DFT results

Compound & Symmetry & Theory & Average volume per atom [Å3/atom] & experimental value \\
\hline
LaScO$_3$ & P6$_3$/mmc, No. 194 & AM05 & 14.8 & LaScO3 (Pnma): volume = 13.31 Å³/atom (diffraction) \\